Simulation summary

compound  space group  system  measured  functional  remark  result
VNbMo6  Amm2  -  -  r2SCAN  -  volume per atom 15.6 Å^3/atom
TaIrCo  P63/mmc  -  -  MACE-MPA-0 (machine-learned potential)  -  volume per atom 14.0 Å^3/atom
Ge1 Ni3  P6_3/mmc, no. 194  -1.2% uniaxial strain along [1-100]  -  r2SCAN  -  volume per atom 11.0 Å^3/atom
chalcopyrite cadmium germanium diarsenide  -  -1.5% uniaxial strain along [110]  -  SCAN  -  volume per atom 25.1 Å^3/atom
Co1 Ta2 V3  R-3m, no. 166  -  -  PBEsol  -  formation energy -0.19 eV atom⁻¹
MgZn7S4Se4  P3m1  -  -  PBEsol  without LO-TO splitting  highest Γ-point phonon frequency 385 cm-1
Ba4 H1 I1 N2  R-3m, no. 166  -  -  MACE-MPA-0 (machine-learned potential)  -  lowest optical-branch frequency at the BZ center (negative for an imaginary mode) 27.51 cm-1
Al3 As1 P2  P-4m2, no. 115  at 1 GPa  -  PBEsol  without LO-TO splitting  highest Γ-point phonon frequency 467 cm-1
Cu2Sb-type manganese aluminum germanide  -  +2% biaxial strain in the (110) plane, other dimensions held  -  HSE12  doubtful  E(ε) − E(0) 6.667 meV/atom; mean in-plane stress (negative in compression) 1.821 GPa
Y2BiO2  I4/mmm  -  -  LDA  -  volume per atom 19.1 Å^3/atom
Al4NAs3  Amm2  +1.5% biaxial strain in the (001) plane, other dimensions held  -  r2SCAN  -  E(ε) − E(0) 5.067 meV/atom; mean in-plane stress (negative in compression) 2.742 GPa
wurtzite beryllium monosulfide  -  -1.5% biaxial strain in the (11-20) plane  -  PBEsol on HSE06 bands + SOC  -  300 K hole mobility μp, avg. over crystal directions 242.6 cm²/(V s); ⟨μh⟩ in the strained plane (300 K) 287.0 cm²/(V s); out-of-plane hole mobility at 300 K (normal to the strain plane) 153.7 cm²/(V s)
Br1 Ca1 N1 Sr1  P-3m1, no. 164  on the lattice of SrCaNI  -  PBE0  -  theoretical smallest direct gap 3.415 eV
Al3 Ba2 Sn1  Pmm2, no. 25  on the lattice of Ba2Ga3Sn  -  HSE06  -  theoretical energy gap 0.00 eV
TiMoZn4  F-43m  -  -  SevenNet-0 (machine-learned potential)  -  volume per atom 14.4 Å^3/atom
Sr2AgAuO4  C2/m  -  -  r2SCAN  -  hole effective mass (harmonic mean over directions) 0.820 m₀; G_Hill 33.58 GPa; Young's modulus (Voigt–Reuss–Hill average) 89.90 GPa; Poisson's ratio νH in the Hill approximation 0.338; aggregate compressional wave velocity VP 4.361 km/s
Mg1 S2 Te2 Zn3  R3m, no. 160  -  -  LDA  doubtful: the gap is so narrow that the bands may be inverted  conduction-band effective mass 0.11 m₀
Ga2 Ir1 Sc1  Cmcm, no. 63  +1.5% uniaxial strain along [010]  -  r2SCAN  -  distance from gallium to the furthest atom in its first coordination sphere 3.245 Å; average lateral strain -0.532 %
wurtzite cadmium(II) selenide  P6_3mc, no. 186  -1% biaxial strain in the (10-10) plane  unstrained CdSe (P63mc): volume = 28.05 Å³/atom (diffraction)  PET-OMat-S (machine-learned potential)  -  volume per atom 29.6 Å^3/atom
SC16 GaAs  Pa-3  +1% uniaxial strain along [001]  unstrained GaAs (F-43m): highest zone-centre phonon = 269 cm⁻¹ (far-infrared ellipsometry)  PBEsol  without LO-TO splitting  highest Γ-point phonon frequency 247 cm-1
pentacopper silicide (Cu5Si)  P-62m, no. 189  -  -  LDA  -  average DOS within approximately ±0.2 eV of the Fermi level 0.315 states/eV per atom
Al1 As1 N2 Zr4  P-6m2, no. 187  -  -  PET-MAD-S 1.6 (machine-learned potential)  -  lowest optical-branch frequency at the BZ center (negative for an imaginary mode) 92.96 cm-1
Nb1 Pt3  Pm-3m, no. 221  on the lattice of NbRh3  -  PBEsol  without LO-TO splitting  highest Γ-point phonon frequency 218 cm-1
alpha-tungstia  P4/ncc, no. 130  +3% uniaxial strain along [110]  -  AM05  -  E(ε) − E(0) 6.871 meV/atom; uniaxial tensile stress (negative in compression) 7.426 GPa
LiNaAg2I4  I-42m  -  -  r2SCAN+rVV10  -  volume per atom 35.6 Å^3/atom
Mg1 O4 Rb2 Si1  I-42m, no. 121  -  -  r2SCAN  doubtful  hole effective mass (harmonic mean over directions) 7.079 m₀
Al5 As5 In1 P1  Pmm2, no. 25  at 2 GPa  -  N12  -  volume per atom 22.1 Å^3/atom
I2 S1 Sr4 Te1  P2/m, no. 10  -  -  HSE06  -  average DOS within approximately ±0.2 eV of the Fermi level 0.434 states/eV per atom
C4 Ta2 V1 W1  Pmm2, no. 25  -  -  PBEsol  -  mass per unit volume 12.72 g/cm^3; mean nearest-neighbour distance 2.174 Å; unit-cell edge length a 2.950 Å; lattice parameter b 5.609 Å; c lattice constant 5.084 Å; average distance from the W site to its 6 nearest neighbors 2.181 Å
C2 F6 S1  P2_1/m, no. 11  at 4 GPa  -  HSE06+D3(BJ)  -  theoretical smallest direct gap 7.021 eV
palladium diselenide (PdSe2)  Pa-3, no. 205  at 4 GPa  PdSe2 (Pbca) at ambient pressure: volume = 21.20 Å³/atom (diffraction)  PET-OMAD-S (machine-learned potential)  -  volume per atom 18.6 Å^3/atom
Ni2 V1 Zn1  P4/mmm, no. 123  -  -  MACE-MPA-0 (machine-learned potential)  -  formation energy -0.23 eV atom⁻¹